DFT results

Calculations on AsGaIn3N3 [Pm] (-2.4% uniaxial strain along [100]) with GFN1-xTB (tight binding) yield an elastic strain energy of 3.104 meV atom⁻¹ and a longitudinal stress in uniaxial tension (+) or compression (−) of -2.352 GPa.
Calculations on MnTe2 (manganese ditelluride) [Pa-3] (-1.5% biaxial strain in the (110) plane) with MACE-MPA-0 (machine-learned potential) yield an elastic strain energy of 2.266 meV atom⁻¹ and a ⟨σ_∥⟩ (tension positive) of -0.995 GPa.
As measured, unstrained ZnWO4 (P2/c) has a refractive index of 2.2. Calculations on sanmartinite (zinc tungstate) (+0.75% uniaxial strain along [100]) with PBEsol yield a lowest ω_opt(Γ) (< 0 if imaginary) of 90.40 1/cm, a one-third of the trace of the high-frequency dielectric tensor of 5.447 and a directionally averaged long-wavelength refractive index of 2.334.
Calculations on BaSrTi2O6 (BST50) [Amm2] with PBE yield an electron effective mass of 0.75 m0.
With PBEsol, we obtain for GeSn2N4 [Pm] a calculated minimum direct band gap of 0.485 eV.
With CHGNet 0.3.0 (machine-learned potential), we obtain for GaAl3N4 [P-43m] (at 12 GPa) (remark: without LO-TO splitting) a highest Γ-point phonon frequency of 680 1/cm.
As measured, unstrained TiN (NaCl type, Fm-3m) has a Young's modulus of 390 GPa. As measured, unstrained TiN (cubic, Fm-3m) has a shear modulus of 192 GPa. With PBEsol, we obtain for TiN (titanium nitride) [Fm-3m] (on the lattice of ZrN) an electronic DOS in a window of about ±0.2 eV centered on the Fermi energy of 0.604 states/eV per atom, a Fermi velocity averaged over the Fermi surface of 5.348 10⁵ m/s, a polycrystalline shear modulus in the Voigt-Reuss-Hill approximation of 80.89 GPa, an aggregate Young's modulus Y (VRH) of 183.4 GPa, a single-crystal elastic constant C11 of 139.2 GPa and a single-crystal elastic constant C12 of 55.57 GPa.
With PBE, we obtain for Hf3NbO8 [I-42m] (-1.5% uniaxial strain along [001]) a unit-cell edge length a of 5.092 angstrom, a unit-cell edge length c of 10.27 angstrom, a D_calc of 9.432 g/cc, an average nearest-neighbor distance of 2.047 angstrom, a minimum first-shell coordination distance d_min of Nb of 1.996 angstrom and a largest Nb–ligand distance in the first coordination shell of 1.996 angstrom.
With rev-vdW-DF2, we obtain for W4S7Se [Pm] (-1% uniaxial strain along [010]) a hole eff. mass (directional harmonic avg.) of 0.662 m0.
With TPSS, we obtain for AgCd2GaS4 [Pmn21] (remark: doubtful: it includes the strain energy of another functional's geometry) a formation enthalpy of -0.53 eV per atom.
Calculations on GaInNSb [Pm] with SCAN (remark: doubtful: it includes the strain energy of another functional's geometry) yield a formation enthalpy of 0.05 eV per atom.
Calculations on O6PbSc2Zr [Pmn21] (+3% uniaxial strain along [100]) with PBE yield a largest O–ligand distance in the first coordination shell of 2.365 angstrom and a mean transverse strain ε_trans of -0.783 %.
With PBEsol, we obtain for mullite-type Al4Bi2O9 (-1% biaxial strain in the (001) plane) an electron effective mass of 0.56 m0.
In the lab, In0.5Ga0.5N (alloy, wurtzite, P63mc) shows a band gap of 1.75 eV (film, 295 K, optical absorption). With HSE06@PBE, we obtain for GaInN2 [P3m1] a calculated band-gap energy of 1.09 eV.
With GLLB-SC, we obtain for InGa3O6 [Cm] (-1% uniaxial strain along [100]) (remark: doubtful) a hole eff. mass (directional harmonic avg.) of 3.987 m0.
Calculations on CrS2Tl [R3m] with PW91 yield an electronic DOS in a window of about ±0.2 eV centered on the Fermi energy of 0.341 states/eV per atom, a Fermi velocity averaged over the Fermi surface of 2.470 10⁵ m/s, an electron spin polarization in an energy window around E_F of 53.09 % and a largest on-site spin moment of 2.872 Bohr magnetons.